First-principles data

crystal, symmetry, case, functional, remark, result, experiment
NbTaSe2S2I4, -, "2D sheet, +0.75% in-plane uniaxial strain perpendicular to the shortest lattice vector", DFT-PBE, doubtful, hole effective mass (harmonic mean over directions) 1.448 mₑ, -
Ba2PbGeF12, C2/m, -, DFT-PBEsol, -, shortest Ge–X distance (X in the first shell) 1.813 angstrom; longest Ge–X distance (X = first-shell neighbor) 1.829 angstrom, -
CdSc2S4, I-4, -, PET-MAD-S 1.6 (machine-learned potential), without LO-TO splitting, highest Γ-point phonon frequency 348 cm⁻¹, -
cubic In4SbP3, "P-43m, cubic", at the lattice parameters of In4SbAs3, DFT (LDA), -, average nearest-neighbor distance 2.638 angstrom; P-site bond length averaged over the 4 nearest neighbours 2.618 angstrom, -
tetragonal SnGeSi14, "P-42m, tetragonal", -, PET-OMat-S (machine-learned potential), -, atomic volume 21.4 Å³/atom, -
GaAlN2, Cm, "+2% biaxial strain in the (010) plane, other dimensions held", HSE06@PBE, -, calculated energy gap 3.69 eV, -
monoclinic Sn2Cu3Ag3, "Pm, monoclinic", -1.5% [010] uniaxial strain, DFT (LDA), -, longest Sn–X distance (X = first-shell neighbor) 3.050 angstrom; average lateral strain 0.684 %, -
rhombohedral ZrAl2BaO6, "R32, rhombohedral", -, DFT-HSE06, -, calculated Eg^dir 4.596 eV, -
orthorhombic NbHf2TiO8, "Cmmm, orthorhombic", +1.6% (001) biaxial strain, DFT-PBEsol, -, cell length a 6.807 angstrom; b-axis lattice constant 6.870 angstrom; c-axis lattice parameter 6.151 angstrom; density 7.226 g cm⁻³; average nearest-neighbor distance 2.028 angstrom; shortest Hf–X distance (X in the first shell) 2.047 angstrom, -
rhombohedral Ga3InO6, "R3, rhombohedral", -2% (0001) biaxial strain, DFT-PBEsol, -, calculated Eg^dir 2.388 eV, "In0.5Ga1.5O3 (alloy, monoclinic beta-Ga2O3 type (dominant), C2/m): band gap 4.55 eV (film)"
monoclinic Mo4S3Se5, "Pm, monoclinic", -1% [100] uniaxial strain, PBE+D3(BJ), -, cell length a 5.529 angstrom; b-axis lattice constant 3.235 angstrom; c-axis lattice parameter 12.59 angstrom; density 6.451 g cm⁻³; average nearest-neighbor distance 2.445 angstrom; shortest S–X distance (X in the first shell) 2.388 angstrom, -
tetragonal Ru2CaBaO6, "P4/mmm, tetragonal", -, SevenNet-l3i5 (machine-learned potential), -, atomic volume 12.7 Å³/atom, -
rhombohedral CaCN2, "R-3m, rhombohedral", "uniaxial ε_[11-20] = +2.4%, ε⊥ = 0", SCAN, -, hole effective mass (harmonic mean over directions) 0.883 mₑ; energy difference ΔE with respect to the unstrained lattice 2.771 meV/atom; uniaxial stress σ (positive in tension) 2.441 GPa, -
PbFCl-type LaOI, "P4/nmm, tetragonal", -, PBE+D3(BJ), -, average high-frequency dielectric constant 4.244; orientationally averaged refractive index in the long-wavelength limit 2.060; signed birefringence (nε − nω) -0.264, -
tetragonal In2CuAgS4, "I-4, tetragonal", -, MACE-MPA-0 (machine-learned potential), -, atomic volume 23.6 Å³/atom, -
tetragonal NbScSr2O6, "P4/mmm, tetragonal", -, DFT (LDA), -, calculated energy gap 0.71 eV, -
trigonal Mo2WS6, "P3m1, trigonal", -2% [11-20] uniaxial strain, PET-OMAD-S+D3(BJ) (machine-learned potential), -, energy difference ΔE with respect to the unstrained lattice 5.002 meV/atom; uniaxial stress σ (positive in tension) -4.941 GPa, -
monoclinic V4Li2O9, "C2/c, monoclinic", -, DFT-r2SCAN, -, largest local magnetic moment (spin contribution) 1.090 μ_B, -
cubic ZrO2, "Fm-3m, cubic", at the lattice parameters of CeO2, SCAN, doubtful, lowest q = 0 optical phonon frequency ν_opt (minus sign if imaginary) -175.3 cm⁻¹, -
orthorhombic Ti2SrBaO6, "Amm2, orthorhombic", at a pressure of 8 GPa, DFT-PBE, -, calculated energy gap 1.95 eV, "Ba0.5Sr0.5TiO3 (alloy, Pm-3m): optical gap 3.05 eV (film, spin-coated at 5500 rpm on Si(100), annealed 850 C, reflectance Tauc plot)"
tetragonal Rh5Gd3B2, "P4/mbm, tetragonal", -, PBE+U, -, atomic volume 16.2 Å³/atom, -
tetragonal TiZrO4, "I-4m2, tetragonal", +1% (001) biaxial strain, PBEsol+D3(BJ)-ATM, -, calculated energy gap 2.17 eV, "unstrained TiZrO4 (alloy, Pbcn): band gap 3.65 eV (diffuse reflectance at room temperature)"
arsenopyrite FeAsS, -, -1.5% (100) biaxial strain, DFT (LDA), doubtful, hole effective mass (harmonic mean over directions) 0.890 mₑ; energy difference ΔE with respect to the unstrained lattice 9.214 meV/atom; half-trace of the in-plane stress tensor (compression negative) -7.336 GPa, -
HfReS2Se2, -, sheet, DFT-PBE, -, calculated energy gap 0.00 eV, -